Computed values

## ZnGeN₂ [R3m, #160]
DFT (PBE) results
remark: without LO-TO splitting
highest zone-center phonon frequency: 741 cm⁻¹
lab value: ZnGeN2 (Pna21): highest zone-centre phonon = 785.9 cm⁻¹ (single crystal, polarized micro-Raman)

## hcp Zn [P63/mmc]
PET-OMat-S (machine-learned potential) results
remark: without LO-TO splitting
highest zone-center phonon frequency: 169 cm⁻¹
lab value: highest zone-centre phonon = 4.57 THz (hcp, 80 K, Γ3+ mode)

## NbInC₂ [P6₃mc, #186]
MACE-MPA-0+D3(BJ) (machine-learned potential) results
remark: without LO-TO splitting
highest zone-center phonon frequency: 504 cm⁻¹

## wurtzite Si₀.₅Ge₀.₅ [P6₃mc, #186], [0001] axis strained uniaxially by -2.4%
MACE-MPA-0 (machine-learned potential) results
remark: without LO-TO splitting
highest zone-center phonon frequency: 328 cm⁻¹
lab value: Si0.5Ge0.5 (diamond-type random alloy, Fd-3m): highest zone-centre phonon = 490 cm⁻¹ (film, 300 K, Raman scattering)